DFT results

SrRuRhP₂ [I4̄m2, No. 119]; r²SCAN; unit-cell parameter a 3.964 Å; c-axis length 11.81 Å
SrCaU₂O₈ [P2/m, No. 10]; GGA-PBEsol; unit-cell parameter a 6.429 Å; unit-cell parameter b 3.864 Å; c-axis length 6.697 Å
Sr₃RuO₆ [R3̄, No. 148]; r²SCAN; unit-cell parameter a 9.814 Å; c-axis length 11.34 Å
Ba₂PtZn₃Ga₄ [P4̄m2, No. 115], Ag-on-Pt substitution, 1-in-4 replacement; r²SCAN; unit-cell parameter a 4.507 Å; c-axis length 10.80 Å; ⟨dNN⟩ (dopant site, 4-fold coordination) 2.698 Å; relative change in mean atomic volume 0.742 %
YSc₂InN₄ [Pmmm, No. 47], Ga-on-In substitution, 1-in-4 replacement; r²SCAN; unit-cell parameter a 3.274 Å; unit-cell parameter b 4.687 Å; c-axis length 6.477 Å; ⟨dNN⟩ (dopant site, 6-fold coordination) 2.228 Å; relative change in mean atomic volume -1.580 %
Ti5Nb3C2N6 [Pm], Sn substituting for Nb (next to 1 C and 5 N), 1 in 6; r²SCAN; unit-cell parameter a 5.320 Å; unit-cell parameter b 3.085 Å; c-axis length 10.15 Å; ⟨dNN⟩ (dopant site, 6-fold coordination) 2.188 Å; relative change in mean atomic volume 1.230 %
HAlSO₅ [C2/c, No. 15]; r²SCAN; unit-cell parameter a 7.116 Å; unit-cell parameter b 7.056 Å; c-axis length 7.016 Å [lab value: a = 7.111, b = 7.031, c = 7.009 Å (single crystal, single-crystal X-ray diffraction, on the paper's own axes)]
Al₄Hf₂ZrC₆ [R3m, No. 160], B-on-C substitution (site 2 of 6), 1-in-24 replacement; r²SCAN; unit-cell parameter a 3.325 Å; c-axis length 49.27 Å; ⟨dNN⟩ (dopant site, 5-fold coordination) 2.088 Å; relative change in mean atomic volume 0.849 %
W₂STe₃ [P3̄m1, No. 164]; r²SCAN+rVV10; unit-cell parameter a 3.438 Å; c-axis length 27.67 Å
Te [Pm3̄m, No. 221], In at a substitutional site, 1-in-64 replacement; r²SCAN; unit-cell parameter a 3.188 Å; relative change in mean atomic volume -0.248 %
Ti₄Pt₃NiGe₄ [Amm2, No. 38], P-on-Ge substitution (next to 4 Pt), 1-in-8 replacement; r²SCAN; unit-cell parameter a 4.133 Å; unit-cell parameter b 8.274 Å; c-axis length 11.76 Å; ⟨dNN⟩ (dopant site, 4-fold coordination) 2.500 Å; relative change in mean atomic volume -0.710 %
CuSe₂Cl [P2₁/c, No. 14]; r²SCAN+D3(BJ); unit-cell parameter a 7.676 Å; unit-cell parameter b 4.812 Å; c-axis length 11.32 Å; density 4.578 g/cm³; mean nearest-neighbour (NN) spacing 2.289 Å; conventional unit-cell parameter β 116.9 deg [lab value: a = 7.683, b = 4.625 Å (X-ray diffraction, on the paper's own axes)]
Ta₂Si [I4/mcm, No. 140], Ti-on-Ta substitution, 1-in-16 replacement; r²SCAN; unit-cell parameter a 6.164 Å; c-axis length 5.043 Å; ⟨dNN⟩ (dopant site, 15-fold coordination) 3.006 Å; relative change in mean atomic volume -0.278 %
Pt₂Se₃Te [P3m1, No. 156]; r²SCAN+D3(BJ); unit-cell parameter a 3.819 Å; c-axis length 20.58 Å
Sr3V2O8 [R-3m], Pb substituting for Sr (10-fold site), 1 in 6; HSE; unit-cell parameter a 5.649 Å; c-axis length 20.04 Å; ⟨dNN⟩ (dopant site, 10-fold coordination) 2.768 Å; relative change in mean atomic volume 0.616 %
PdBi2MnO6 [R3]; r²SCAN (remark: not the ground state); unit-cell parameter a 5.645 Å; c-axis length 13.77 Å
Hf₄S₃Se₃Te₂ [Cm, No. 8], Cl-on-Se substitution (site 2 of 3), 1-in-6 replacement; r²SCAN+D3(BJ); unit-cell parameter a 26.12 Å; unit-cell parameter b 3.736 Å; c-axis length 6.462 Å; ⟨dNN⟩ (dopant site, 3-fold coordination) 2.640 Å; relative change in mean atomic volume -0.818 %
Pb₃SSeTe [P2₁/m, No. 11]; r²SCAN; unit-cell parameter a 8.652 Å; unit-cell parameter b 4.404 Å; c-axis length 11.01 Å
CoPtSi [P4/nmm, No. 129]; r²SCAN; unit-cell parameter a 3.574 Å; c-axis length 5.910 Å; density 12.41 g/cm³; mean nearest-neighbour (NN) spacing 2.297 Å; average nearest-neighbor distance around Co (CN = 12) 2.529 Å
1T-PtTe₂, Zn-on-Pt substitution, 1-in-9 replacement; r²SCAN; unit-cell parameter a 4.047 Å; c-axis length 5.547 Å; ⟨dNN⟩ (dopant site, 6-fold coordination) 2.779 Å; relative change in mean atomic volume 0.310 %
Fe₈Co₇Ni [Fmmm, No. 69], Ir-on-Co substitution (site 1 of 4), 1-in-14 replacement; r²SCAN; unit-cell parameter a 8.072 Å; unit-cell parameter b 8.077 Å; c-axis length 11.39 Å; ⟨dNN⟩ (dopant site, 8-fold coordination) 2.526 Å; relative change in mean atomic volume 1.415 %
K₂AgVS₄ [C2/c, No. 15]; HSE; unit-cell parameter a 5.842 Å; unit-cell parameter b 7.205 Å; c-axis length 11.62 Å
Zr6SiSb2 [P-62m]; r²SCAN; unit-cell parameter a 7.562 Å; c-axis length 3.950 Å; density 6.951 g/cm³; mean nearest-neighbour (NN) spacing 2.844 Å; minimum distance between any two atoms 2.689 Å
D019 Ni₃In, Bi-on-Ni substitution, 1-in-18 replacement; GGA-PBEsol; unit-cell parameter a 5.351 Å; c-axis length 4.270 Å; ⟨dNN⟩ (dopant site, 12-fold coordination) 2.741 Å; relative change in mean atomic volume 5.108 %